Calculated properties

Na₂MnSiSe₄ (space group P4̄), +1% (100) biaxial strain by TASK -> magnetic moment per atom 0.00 Bohr magnetons per atom
rock salt tantalum carbide by MGGAC -> average DOS within approximately ±0.2 eV of the Fermi level 0.292 states/eV per atom, average vF 10.29 10⁵ m/s
NiPbCl₆ (space group R3̄) by HSE06 -> ΔEf -0.64 eV/atom
Ca3Mg6Sb2NAs3 (space group P31m) by evGW0@r2SCAN -> theoretical Eg (direct) 2.438 eV
Nb₄CoNi₃Si₄ (space group Pm) by r2SCAN -> ΔEf -0.74 eV/atom
BaTeBr₆ (space group C2/m) by PBEsol -> theoretical bandgap energy 1.17 eV
HfV₂C₂ (space group R3̄m), uniaxial strain ε = +1.5% along [112̄0] by PET-OMAD-S (machine-learned potential) -> volume 11.4 Å³ per atom
nickel dioxide (space group Fm3̄m) by HISS (remark: doubtful: it includes the strain energy of another functional's geometry) -> relative total energy (P3̄m1 phase taken as zero) 1203 meV/atom
BaSrAg₂Sb₂ (space group P3̄m1) by HSE06 -> theoretical bandgap energy 0.49 eV
Ni3Co (space group P63/mmc), -2.4% biaxial strain in the (0001) plane by r2SCAN -> average DOS within approximately ±0.2 eV of the Fermi level 1.146 states/eV per atom, spin polarisation near the Fermi level -76.27 %, largest atomic spin magnetic moment 2.056 μ_B, strain energy Es 18.94 meV/atom, mean biaxial stress (tension positive) -12.82 GPa [lab value: unstrained Ni3Co (Fm-3m): ordered moment = 1.9 μB (for Co, neutron diffraction)]
BaPbHfNbO6 (space group P4/nmm) by vdW-DF-cx (remark: doubtful: the average over energy may be far from the value at the Fermi level itself, and can even change the other way) -> average DOS within approximately ±0.4 eV of the Fermi level 0.323 states/eV per atom
LaAu₄In₂ (space group I4/mmm) by r2SCAN -> theoretical bandgap energy 0.00 eV
MgCd₅Se₂Te₄ (space group P3m1) by rev-vdW-DF2 -> effective mass of electrons 0.07 m_e
Y₂Ni₄AlSi₃ (space group P4̄m2), +1.6% (001) biaxial strain by r2SCAN -> out-of-plane strain normal to (001) -1.632 %
NbWCN (space group P3m1), at p = 6 GPa by r2SCAN -> volumetric change -1.782 %
InGaO3 (space group C2/c) by r2SCAN -> effective mass of electrons 0.23 m_e
Fe₃GaN (space group Cmcm), +1.5% equibiaxial strain in (001), other strain components zero by HSE06 -> magnetic moment per atom 1.93 Bohr magnetons per atom
La2Pt3Ag3 (space group Amm2), +1.2% biaxial strain in the (001) plane by r2SCAN -> distance from Ag to its farthest first-shell neighbor 3.530 Å, out-of-plane strain normal to (001) -1.605 %
rutile titanium dioxide (space group P4₂/mnm) by PBEsol -> volume 10.4 Å³ per atom [lab value: volume = 10.39 Å³/atom (300 K, diffraction)]
C₈H₆Br₂N₂ (space group Pca2₁) by LDA -> orientationally averaged effective hole mass (harmonic average) 1.669 m_e
CoNiSi (space group P6₃/mmc) by WC (remark: doubtful: the average over energy may be far from the value at the Fermi level itself, and can even change the other way) -> average DOS within approximately ±0.2 eV of the Fermi level 0.729 states/eV per atom
NaAuCl₄ (space group P2₁/c) by PBEsol -> effective mass of electrons 0.74 m_e
Hf₆ScGaN (space group P3m1) by PBEsol (remark: without LO-TO splitting) -> highest optical phonon frequency at Γ 493 cm⁻¹
Ta₆Nb₆PdPt₃ (space group R3) by OFR2 (remark: doubtful: it includes the strain energy of another functional's geometry) -> ΔEf -0.36 eV/atom
TiPt₈ (space group I4/mmm) by LDA -> average DOS within approximately ±0.2 eV of the Fermi level 0.938 states/eV per atom
LaNiAs₂ (space group P4/nmm), +2% equibiaxial strain in (001), other strain components zero by PET-MAD-S 1.6 (machine-learned potential) -> strain energy Es 7.722 meV/atom, mean biaxial stress (tension positive) 2.888 GPa
monoclinic iron(III) niobate (space group P2/c) by PBEsol -> volume 10.8 Å³ per atom [lab value: volume = 10.82 Å³/atom (diffraction)]
C₁₄H₁₀Br₂ (space group P2₁/c) by HSE06+D3 -> smallest first-neighbour distance of bromine 1.904 Å, distance from Br to its farthest first-shell neighbor 1.904 Å
Pb₄Sb₆S₁₃ (space group P1), at p = 0.5 GPa by rVV10 -> orientationally averaged effective hole mass (harmonic average) 1.256 m_e
Cs₂NaFeClF₅ (space group I4mm) by PBEsol -> volume 18.7 Å³ per atom
Ta₂Se₅ (space group Pmmn) by optB86b-vdW -> theoretical bandgap energy 0.79 eV
Pb4Hg4S7Se (space group P3m1) by MACE-MPA-0 (machine-learned potential) (remark: without LO-TO splitting) -> highest optical phonon frequency at Γ 241 cm⁻¹